In experiments on WP (Pnma), the volume is 14.39 Å³/atom (diffraction). MACE-MPA-0 (machine-learned potential) predicts that WP (space group P-6m2) has a cell volume per atom of 14 Å^3/atom.
PET-OMat-S (machine-learned potential) predicts that Fe5Co2Ni3 (space group P2/m) has a lowest Γ-point phonon frequency excluding acoustic modes (imaginary reported as negative) of 104.4 cm^-1.
GGA-PBE gives ordered Ga$_{0.2}$Al$_{0.8}$Sb (space group Cm) (+1.2% (100) biaxial strain) an a-axis length of 14.60 Å, a unit-cell parameter b of 4.464 Å, a c-axis lattice parameter of 10.91 Å, a mass per unit volume of 4.251 g/cc, an average nearest-neighbor distance of 2.702 Å and a minimum first-shell distance around Sb of 2.698 Å.
rev-vdW-DF2 gives ordered MoSe$_{0.25}$Te$_{1.75}$ (space group Pm) (remark: doubtful) a harmonic mean of the directional hole effective masses of 2.037 m_e.
GGA-PBE gives PbNbCSn (space group P3m1) a calculated band-gap energy of 0.0 eV.
PBE+D3(BJ) predicts that Si2CN4 (space group Aea2) (+3.6% biaxial strain in the (001) plane) has an effective mass of electrons of 1.03 m_e.
r²SCAN gives Ag3CuAu8 (space group C222) a mass per unit volume of 13.82 g/cc, an average nearest-neighbor distance of 2.694 Å, an a-axis length of 5.463 Å, a c-axis lattice parameter of 8.867 Å and an average first-shell bond length around the Au site of 3.151 Å.
r²SCAN predicts that ReMoS$_{2}$Se$_{2}$ (space group Pm) has an electronic density of states near the Fermi level (within about 0.4 eV) of 0.375 states/eV per atom.
r2SCAN+rVV10 predicts that ordered TiSi$_{0.5}$Ge$_{0.5}$ (space group C2/m) (-1.2% (010) biaxial strain) has an electronic density of states near the Fermi level (within about 0.2 eV) of 0.466 states/eV per atom.
GGA-PBE gives the calcium indium oxide Ca$_{2}$In$_{2}$O$_{5}$ (space group Ima2) (-1% (001) biaxial strain) (remark: doubtful) a harmonic mean of the directional hole effective masses of 0.925 m_e.
GGA-PBE gives the molybdenum arsenide MoAs (space group I4$_{1}$md) (remark: doubtful: it includes the strain energy of another functional's geometry) a formation enthalpy of -0.2 eV per atom.
GGA-PBEsol gives Ga3BP4 (space group R3m) a cell volume per atom of 18 Å^3/atom.